Task: estimate the revPBE result for the (100) surface of ZrWTe8 (P422) (19.4 Å film).
Answer: density of states within about 0.2 eV of the Fermi energy 0.518 states/eV per atom

Task: estimate the PW91 result for the GeSiO4 (001) surface (P-42_1m, No. 113) (d_slab = 11.1 Å) (remark: doubtful: it includes the strain energy of another functional's geometry).
Answer: surface energy 2.26 J/m²

Q: What does PW91 give for the (100) surface of epsilon-Cu3Sn (Pmmn) (8.4 Å film)?
A: The density of states within about 0.2 eV of the Fermi energy is 0.313 states/eV per atom.

Task: estimate the PBE+D3(BJ) result for an atomically thin sheet of CdCl2 (R-3m, No. 166) (number of layers: 2).
Answer: conduction band minimum below the vacuum level 4.26 eV

Q: What does PBEsol give for ZrV2CN2 (P3m1, No. 156)?
A: The ΔEf is -1.06 eV/atom.

Task: estimate the HSE06 result for the (11-20) surface of GaAlAsSb (R3m) (6.3 Å film).
Answer: ionization potential 5.31 eV

Q: What does PBE give for Ga6AlInO12 (P1, No. 1)?
A: The reciprocal of the direction-averaged inverse hole effective mass is 3.648 m_e.

Task: estimate the LDA result for the MgSnCS (11-20) surface (R3m, No. 160) (d_slab = 5.7 Å).
Answer: conduction band minimum below the vacuum level 3.47 eV

Task: estimate the PBEsol result for the (110) surface of MoB (I41/amd) (6.5 Å film).
Answer: density of states within about 0.4 eV of the Fermi energy 0.490 states/eV per atom

Q: What does TPSS give for Ti2V2Si3Ge (Fmm2, No. 42)?
A: The calculated band gap is 0.00 eV.

Q: What does PBE+D3(BJ) give for SnPtS2Se2 (P2/m, No. 10) (remark: doubtful: the gap is so narrow that the bands may be inverted)?
A: The conduction-band effective mass is 0.62 m_e.

Q: What does HSE06@PBE give for hexagonal BaCl2?
A: The calculated band gap is 5.83 eV.

Task: estimate the r2SCAN result for the CuSi2N3 (110) surface (Cmc2_1, No. 36) (d_slab = 4.7 Å).
Answer: ionization potential 5.50 eV

Q: What does PBEsol give for the In (001) surface (I4/mmm, No. 139) (d_slab = 13.6 Å)?
A: The average distance from each atom to its closest neighbor is 3.270 Å and the slab thickness between the outermost nuclei is 11.32 Å.

Task: estimate the LDA result for the (111) surface of PbF2 (Fm-3m) (13.8 Å film).
Answer: conduction band minimum below the vacuum level 2.85 eV

Q: What does PET-OMAD-S (machine-learned potential) give for GaAl3InSb5 (Cm, No. 8)?
A: The speed of sound (longitudinal, polycrystalline) is 4.146 km/s, the transverse sound velocity vt of the polycrystalline aggregate is 2.310 km/s and the θD from the mean sound velocity is 246.5 K.

Task: estimate the PBEsol result for the MnP-type NiGe (100) surface (d_slab = 10.6 Å).
Answer: average distance from each atom to its closest neighbor 2.342 Å, slab thickness between the outermost nuclei 9.811 Å and minimum distance between any two atoms 2.304 Å

Q: What does SevenNet-l3i5 (machine-learned potential) give for S (Cmmm, No. 65)?
A: The volume is 17.0 Å³/atom.
As measured, S (Fddd) has a volume of 25.78 Å³/atom (diffraction).

Task: estimate the PBE result for a niobium dopant on a titanium site (site 1 of 2) in Ti2Si3C5 (P3m1, No. 156) (with 25% niobium) (remark: doubtful: the moment doesn't fit the electron count, so bands are partly filled on this k-mesh).
Answer: net spin magnetic moment per cell 0.501 μB and largest local spin magnetic moment μ_spin 0.171 μB

Q: What does PBEsol give for RhAuPb4 (I422)?
A: The volume is 23.3 Å³/atom.

Q: What does r2SCAN give for a neutral Si-on-Sn antisite in Si2GeSn (P3m1) (36-atom cell)?
A: The density of states within about 0.4 eV of the Fermi energy is 0.046 states/eV per atom.

Q: What does LDA (VWN) give for an atomically thin sheet of 2H-VS2 (number of layers: 4)?
A: The density of states within about 0.2 eV of the Fermi energy is 0.980 states/eV per atom and the largest local spin magnetic moment μ_spin is 0.000 μB.

Q: What does r2SCAN+rVV10 give for the Ta4WTiC6 (010) surface (C2/m, No. 12) (d_slab = 14.1 Å)?
A: The electron work function is 4.08 eV.

Task: estimate the MACE-MPA-0 (machine-learned potential) result for a phosphorus dopant on a carbon site in Nb2CSn MAX phase (1/8 substitution).
Answer: energy of substitution 0.33 eV